DFT results

PBEsol gives ZrTi3B2S2 [P3m1] an electron-phonon resistivity at 300 K of 30.0 micro-ohm cm.

PBEsol gives ScCoAl5 [P4/mmm] an electron-phonon resistivity at 300 K of 10.9 micro-ohm cm.

r2SCAN predicts that body-centered cubic Ta (-1.5% biaxial (111) strain at constant perpendicular cell length) has an electron-phonon resistivity at 300 K of 12.8 micro-ohm cm. Experimentally, unstrained Ta (Im-3m) has a resistivity of 13.1 μΩ cm (polycrystal, 293 K, handbook value).

r2SCAN gives Ta2W7 [P-3m1] an electron-phonon resistivity at 300 K of 5.2 micro-ohm cm.

PBEsol predicts that NbVB4 [Pmma] (SL with (m, n) = (2, 2)) has an electron-phonon resistivity at 300 K of 13.9 micro-ohm cm.

PBEsol predicts that MgPt2Al [P4/mmm] has an electron-phonon resistivity at 300 K of 4.2 micro-ohm cm.

r2SCAN gives AgCuAl4 [R-3m] (keeping the RuCuAl4 lattice) an electron-phonon resistivity at 300 K of 5.6 micro-ohm cm.

PBEsol predicts that CaScPt2Ga2 [P-3m1] (keeping the SrScPt2Ga2 lattice) has an electron-phonon resistivity at 300 K of 26.4 micro-ohm cm.

PBEsol predicts that Si2CGe [P3m1] (+2.4% biaxial (0001) strain at constant perpendicular cell length) has an electron-phonon resistivity at 300 K of 73.7 micro-ohm cm.

r2SCAN predicts that IrRh2Al4 [Cmmm] has an electron-phonon resistivity at 300 K of 12.2 micro-ohm cm.

PBEsol predicts that HfTiNbZn [P4mm] has an electron-phonon resistivity at 300 K of 40.1 micro-ohm cm.

r2SCAN gives NbTa2Mo3 [Amm2] (keeping the NbW2Mo3 lattice) an electron-phonon resistivity at 300 K of 5.9 micro-ohm cm.

r2SCAN predicts that SrCa3Zn2 [P4mm] has an electron-phonon resistivity at 300 K of 22.2 micro-ohm cm.

PBEsol predicts that Cu3Ir [I4/mmm] has an electron-phonon resistivity at 300 K of 17.7 micro-ohm cm.

r2SCAN predicts that LaNi2Ge [R-3m] has an electron-phonon resistivity at 300 K of 18.9 micro-ohm cm.

r2SCAN predicts that TaNbMoAl [P4mm] has an electron-phonon resistivity at 300 K of 29.3 micro-ohm cm.